DFT results

cubic FeSc3N (No. 221) by GGA-PBEsol -> calculated bandgap 0.0 eV
Mo2AuC (P63/mmc) by HSE -> calculated bandgap 0.0 eV
orthorhombic Ca2Y2AgAuTe6 (No. 38), +2% equibiaxial strain in (001), other strain components zero by DFT-LDA -> calculated bandgap 0.7 eV
orthorhombic CoPdNi4 (No. 65) by HISS (remark: doubtful: the cell isn't fully relaxed) -> calculated bandgap 0.0 eV
monoclinic Ti2Pd3 (No. 12) by HSEsol -> calculated bandgap 0.0 eV
Co4CuAgAl2 (Cmmm) by HISS -> calculated bandgap 0.0 eV
monoclinic Ba2LaNbO6 (No. 12), under uniaxial strain of +2% in the [010] direction, other dimensions fixed by GGA-PBEsol -> calculated bandgap 3.1 eV
monoclinic Na3CrMo2O6 (No. 12) by GGA-PBEsol (remark: not the ground state) -> calculated bandgap 0.2 eV
tetragonal SrMgSb (No. 139) by HSEsol -> calculated bandgap 0.0 eV
trigonal Zr4S2Se5Te (No. 156) by HSE -> calculated bandgap 0.0 eV
trigonal Ti3NbGa2N2 (No. 156) by HSE -> calculated bandgap 0.0 eV
rhombohedral bismuth chromite (BiCrO3) (No. 167) by PBEsol+DMFT (remark: not the ground state) -> calculated bandgap 2.3 eV; vs observed: BiCrO3 (monoclinic distorted perovskite, C2/c): band gap = 1.4 eV (powder, soft X-ray emission and absorption)
CaCoOS (Cmc21), +3% shear strain between [010] and [100] by HISS -> calculated bandgap 4.1 eV
orthorhombic Mg6ZnAl (No. 38) by HSE -> calculated bandgap 0.0 eV
CdHgTe2 (Pmn21), at 1 GPa by r²SCAN+SOC (remark: doubtful: the gap is so narrow that the bands may be crossed or inverted) -> calculated bandgap 0.1 eV
trigonal In2GaN3 (No. 164), +0.75% [0001] uniaxial strain by GW (G₀W₀@HSE06) -> calculated bandgap 1.5 eV